When TaLaSi₃ in P6₃/mmc, No. 194 is calculated with PBEsol, the computed electronic band gap is 0.0 eV.

When a nanosheet of Ti₂TeSe₆ in C2/m, No. 12 (2 monolayers) is calculated with HSE12, the computed electronic band gap is 0.9 eV.

We ran HSE06+D3(BJ) on Sb2Te2Se3 in C2/m and found that its computed electronic band gap is 0.5 eV.

When ordered Cd₀.₅Zn₀.₅S₀.₅Se₀.₅ in Pmn2₁, No. 31 is calculated with HSE06, the computed electronic band gap is 2.2 eV. Measurements on Cd0.5Zn0.5S0.5Se0.5 (wurtzite, P63mc) find a band gap of 2.43 eV (film, 300 K, optical transmission).

We ran PBEsol on the (001) surface of ScZnIn2 in Cmcm (5.0 Å film) and found that its computed electronic band gap is 0.0 eV.

We ran HSE06 on the (100) surface of FePd3Cu in Cmcm (7.8 Å film) and found that its computed electronic band gap is 0.0 eV.

When Ag₅CuSc₄ in Cmmm, No. 65 is calculated with HSE06, the computed electronic band gap is 0.0 eV.

When the (10-10) surface of Bi₂PdY₆ in P-62m, No. 189 (14.5 Å thick) is calculated with PBEsol, the computed electronic band gap is 0.0 eV.

When ordered NbSe₁.₇₅S₀.₂₅ in P3m1, No. 156 is calculated with HSE12, the computed electronic band gap is 0.0 eV.

We ran HSE06 on a thin film exposing the (110) face of Al₃Sc₂La (thickness ≈ 12 Å, indices referred to the ordered cell, Ga substituted for the outermost Al) and found that its computed electronic band gap is 0.0 eV.

When the (110) surface of ScTi2Sb in Cmcm (7.8 Å film) is calculated with r2SCAN, the computed electronic band gap is 0.0 eV.

We ran HSE06 on Mg2SnSiP4 in I-4 and found that its computed electronic band gap is 2.3 eV.

When the (010) surface of BiNbO4 in C2/c (16.8 Å film) is calculated with r2SCAN, the computed electronic band gap is 2.9 eV. In the lab, bulk BiNbO4 (phase not stated) shows a band gap of 2.6 eV.

We ran HSE06 on a thin film exposing the (001) face of AuYSi (thickness ≈ 12 Å, indices referred to the ordered cell, La substituted for the outermost Y) and found that its computed electronic band gap is 0.0 eV.

When SnCSi₆ in I2₁2₁2₁, No. 24 is calculated with PBEsol, the computed electronic band gap is 0.0 eV.

We ran HSE06 on the (010) surface of Ba2HgAsSb in P21/m (4.7 Å film) and found that its computed electronic band gap is 1.7 eV.